Computed values

AlFe2Mo [Fm-3m]
functional: GGA-PBEsol
density of electronic states g(E) within roughly 0.2 eV on either side of the Fermi level: 0.877 states/eV per atom
avg. Fermi velocity vF: 1.876 10⁵ m/s
spin polarization around the Fermi energy: 82.98 %
highest spin magnetic moment among all atomic sites: 0.457 Bohr magnetons

ZnCaO2 [R3m]
functional: GGA-PBEsol
directional harmonic mean hole mass ⟨1/mh*⟩⁻¹: 1.448 m₀
polycrystalline shear modulus in the Voigt-Reuss-Hill approximation: 16.63 GPa
Hill-averaged Young's modulus: 47.26 GPa
C11: 140.0 GPa
C12: 80.52 GPa

Ga2Al2Cu7 [P-6m2], under uniaxial strain of +2% in the [1-100] direction
functional: PET-MAD-S 1.6 (machine-learned potential)
energy difference ΔE with respect to the unstrained lattice: 2.632 meV atom⁻¹
longitudinal stress in uniaxial tension (+) or compression (−): 3.195 GPa

Na2H6SnO6, two-dimensional crystal
functional: r2SCAN meta-GGA
VBM depth below vacuum: 6.34 eV

ZnSiN2 [R3m]
functional: DFT-LDA
remark: without LO-TO splitting
top zone-centre optical mode: 1019 cm⁻¹

In4YN5 [Immm]
functional: PET-OMAD-S (machine-learned potential)
V/N: 12.9 Å3/atom

rutile GeO2 [P42/mnm], started as rutile
functional: GW (G0W0@LDA)
calculated minimum direct band gap: 3.384 eV
experimental value: band gap 4.6 eV (rutile, single crystal, spectroscopic ellipsometry)

Rb2NaBiF6 [P4/mmm]
functional: GGA-PBEsol
remark: doubtful
softest optical mode frequency at q = 0 (negative if unstable): -77.74 cm⁻¹

ordered In0.5Ga0.5N [Cm]
functional: PBE0@PBE
calculated band gap Eg: 2.12 eV
experimental value: In0.5Ga0.5N (alloy, wurtzite, P63mc): band gap 1.75 eV (film, 295 K, optical absorption)

ordered Sn0.375Ge0.375Si0.25 [P3m1], -1% (11-20) biaxial strain
functional: GGA-PBEsol
density of electronic states g(E) within roughly 0.2 eV on either side of the Fermi level: 0.079 states/eV per atom
energy difference ΔE with respect to the unstrained lattice: 2.158 meV atom⁻¹
⟨σ∥⟩ (tension positive): -1.240 GPa

AlLaSc2O6 [R3]
functional: DFT-LDA
remark: doubtful: it includes the strain energy of another functional's geometry
E_f: -3.61 eV atom⁻¹

CuAu-ordered Ga0.5Al0.5N
functional: RPBE
remark: doubtful: it includes the strain energy of another functional's geometry
E_f: -0.70 eV atom⁻¹

Al3CuNi [P-3m1], fixed PtCuAl3 cell
functional: GGA-PBEsol
calculated band gap Eg: 0.00 eV

BaSrRu2O6 [P4/mmm]
functional: LAK
V/N: 13.0 Å3/atom

LiMnNBr [P-6m2], at 4 GPa
functional: vdW-DF-cx
magnetization M: 0.61 μ_B/atom

SnGe9Si2 [P3m1], +2.4% (0001) biaxial strain
functional: GGA-PBEsol
cell parameter a: 4.117 Å
cell parameter along the c axis: 19.79 Å
density ρ: 4.736 g/cm³
mean nearest-neighbour distance: 2.473 Å
minimum distance from Ge to its nearest neighbors: 2.433 Å
first-shell Ge bond distance (max.): 2.653 Å